Q: What does SCAN+rVV10 give for tetragonal Al2AsSb (P-4m2) (under biaxial strain of +2.4% in the (001) plane, other dimensions fixed)?
A: The theoretical smallest direct gap is 0.907 eV.

Q: What does DFT-PBEsol give for Fe3PtB2 (Fmm2) (on the lattice of Fe3NiB2)?
A: The theoretical band gap is 0.00 eV.

Q: What does HSE03 give for MgMoSe4 (C2/c) (-3% biaxial strain in the (010) plane)?
A: The theoretical band gap is 0.00 eV.

Q: What does DFT-PBEsol give for double perovskite Ba2MgTeO6?
A: The lowest optical phonon at the zone centre (negative if imaginary) is 122.7 cm⁻¹.

Q: What does DFT-r2SCAN give for Ga3AlAs2Bi2 (Pmm2) (remark: metallic, and in good metals electrons carry most of the heat; the lattice part leaves out scattering by electrons, so may be too high)?
A: The lowest optical phonon at the zone centre (negative if imaginary) is 38.11 cm⁻¹, the mean lattice thermal conductivity at 300 K is 14.24 W/(m K) and the mean lattice thermal conductivity at 300 K with a single isotope of each element is 14.35 W/(m K).

Q: What does r2SCAN+D3(BJ) give for Na7TaO6 (R3)?
A: The mean electronic relative permittivity is 3.040, the long-wavelength refractive index (mean over directions) is 1.744 and the birefringence (extraordinary less ordinary index) is -0.023.

Q: What does DFT-PBEsol give for rhombohedral HfCu3SeS3 (R3m)?
A: The bulk modulus is 37 GPa.

Task: estimate the MS1 result for LiNbO3-type LiTaO3 (uniaxially strained by +3% along [0001]).
Answer: volume 10.7 Å³/atom
Measurements on unstrained LiTaO3 (R3c) find a volume of 10.56 Å³/atom (diffraction).

Task: estimate the EAM (force field) result for B19 TiAu (Pmma) (-3% biaxial strain in the (100) plane, other dimensions held).
Answer: energy relative to the unstrained cell 30.12 meV/atom and mean in-plane stress, positive in tension -9.977 GPa

Task: estimate the DFT-PBEsol result for rhombohedral La2CrNiO6 (R-3) (remark: without LO-TO splitting).
Answer: highest zone-center phonon frequency 626 cm-1

Q: What does PBEsol+U give for rhombohedral SrNiF6 (R-3)?
A: The static dielectric constant is 6.6.

Q: What does r2SCAN+SOC give for trigonal Nb2Os (P-3m1)?
A: The density of states within about 0.2 eV of the Fermi level is 0.392 states/eV per atom.